First-principles data

* TeO3 (R-3c), -4.5% biaxial strain in the (11-20) plane: optB88-vdW average volume per atom 11.5 A^3/atom; vs measured: unstrained TeO3 (R-3c): volume 11.27 Å³/atom (diffraction)
* CoIrSb2Te2 (P21, monoclinic): DFT-PBEsol shear modulus (VRH average) 80.72 GPa, VRH Young's modulus 198.7 GPa, maximum zone-centre vibrational frequency of the computational cell 252.7 cm-1, E_mix (ref. IrSbTe and CoSbTe, both P213) 10.09 meV atom⁻¹, isotropic Poisson ratio (VRH) 0.231, longitudinal wave speed c_L in a polycrystal 4.805 km/s